## BaPb3S4 in Cmmm, +1.6% uniaxial strain along [010]
r²SCAN results
remark: without LO-TO splitting
highest optical phonon frequency at Γ: 249 1/cm

## Cs₂AcLaSe₄ in P2/m, monoclinic
SevenNet-l3i5 (machine-learned potential) results
remark: without LO-TO splitting
highest optical phonon frequency at Γ: 132 1/cm

## Ca₂Au₂SeTeF₂ in P4mm, tetragonal
HSE results
remark: without LO-TO splitting
highest optical phonon frequency at Γ: 287 1/cm

## ZnGa₂SiP₄ in I4̄2m, tetragonal
WC results
remark: without LO-TO splitting
highest optical phonon frequency at Γ: 473 1/cm

## SrRhGa in P4/nmm, tetragonal
GGA-PBEsol results
remark: without LO-TO splitting
highest optical phonon frequency at Γ: 234 1/cm

## sphalerite-type CdTe
GGA-PBEsol results
remark: without LO-TO splitting
highest optical phonon frequency at Γ: 142 1/cm
lab value: highest zone-centre phonon = 141 cm⁻¹ (Raman scattering)

## ZrNi₂Cu in I4̄m2, tetragonal
GGA-PBEsol results
remark: without LO-TO splitting
highest optical phonon frequency at Γ: 243 1/cm

## Sr₂InO₄ in I4/mmm, tetragonal
SevenNet-0 (machine-learned potential) results
remark: without LO-TO splitting
highest optical phonon frequency at Γ: 594 1/cm

## CaAgCdSi₂ in I4̄m2, tetragonal
GGA-PBEsol results
remark: without LO-TO splitting
highest optical phonon frequency at Γ: 466 1/cm

## In₇P₄Sb₃ in R3m, rhombohedral
r²SCAN results
remark: without LO-TO splitting
highest optical phonon frequency at Γ: 315 1/cm

## Lu3ScC2F4 in Cm
r²SCAN results
remark: without LO-TO splitting
highest optical phonon frequency at Γ: 637 1/cm

## HfAu₂In in P4/mmm, tetragonal
GGA-PBEsol results
remark: without LO-TO splitting
highest optical phonon frequency at Γ: 137 1/cm

## Ta₃Cr in P4/mmm, tetragonal, (100)-plane biaxial strain: +2%
PET-OMat-S (machine-learned potential) results
remark: without LO-TO splitting
highest optical phonon frequency at Γ: 245 1/cm

## Ga₃AlB₃N₇ in R3m, rhombohedral
r²SCAN results
remark: without LO-TO splitting
highest optical phonon frequency at Γ: 1212 1/cm

## Ta2Nb5 in R-3m
HSE results
remark: without LO-TO splitting
highest optical phonon frequency at Γ: 194 1/cm

## Ag2HgSnS3Se in Cm, +2% uniaxial strain along [010], other dimensions held
PET-MAD-S 1.6 (machine-learned potential) results
remark: without LO-TO splitting
highest optical phonon frequency at Γ: 312 1/cm

## ordered Hf₀.₂₅Zr₀.₇₅Br₂ in R3m, rhombohedral
HSE06+D3 results
remark: without LO-TO splitting
highest optical phonon frequency at Γ: 274 1/cm

## ordered TiSi₀.₅Sn₀.₅ in I4̄m2, tetragonal, using the Ti₂AlSn cell parameters
HSE results
remark: without LO-TO splitting
highest optical phonon frequency at Γ: 281 1/cm

## Ta2ZrMoC4 in Pmmm
GGA-PBEsol results
remark: without LO-TO splitting
highest optical phonon frequency at Γ: 663 1/cm

## Ta₃Ru₄Cu in Pmmm, orthorhombic
GGA-PBEsol results
remark: without LO-TO splitting
highest optical phonon frequency at Γ: 236 1/cm

## AsSeCl in P3m1, trigonal
HSE06+D3 results
remark: without LO-TO splitting
highest optical phonon frequency at Γ: 290 1/cm

## ordered SnS₀.₈Te₀.₂ in C2/m, monoclinic
GGA-PBEsol results
remark: without LO-TO splitting
highest optical phonon frequency at Γ: 204 1/cm

## ZrNb₂W₃ in P4/mmm, tetragonal
HSE results
remark: without LO-TO splitting
highest optical phonon frequency at Γ: 253 1/cm

## Al₃PAsSb in C222₁, orthorhombic
r²SCAN results
remark: without LO-TO splitting
highest optical phonon frequency at Γ: 420 1/cm

## YGaH6 in R-3m, +2% biaxial strain in the (0001) plane
HISS results
remark: without LO-TO splitting
highest optical phonon frequency at Γ: 1722 1/cm

## Ni₅Al in Cmmm, orthorhombic, -3% [001] uniaxial strain
MACE-MPA-0 (machine-learned potential) results
remark: without LO-TO splitting
highest optical phonon frequency at Γ: 312 1/cm

## IrGaS in Pmn2₁, orthorhombic
GAM results
remark: without LO-TO splitting
highest optical phonon frequency at Γ: 391 1/cm

## Zn₆HfO₈ in Fm3̄m, cubic
r2SCAN+D3(BJ) results
remark: without LO-TO splitting
highest optical phonon frequency at Γ: 657 1/cm

## LaZrCo₂Si₂ in P3̄m1, trigonal, (0001)-plane biaxial strain: -3%
HSE results
remark: without LO-TO splitting
highest optical phonon frequency at Γ: 363 1/cm

## Ruddlesden-Popper Ba₂ZrO₄
r²SCAN results
remark: without LO-TO splitting
highest optical phonon frequency at Γ: 533 1/cm

## K2GaF5 in P4/mmm
HSE results
remark: without LO-TO splitting
highest optical phonon frequency at Γ: 522 1/cm

## ZrAuCl₆ in P1̄, triclinic
rVV10 results
remark: without LO-TO splitting
highest optical phonon frequency at Γ: 327 1/cm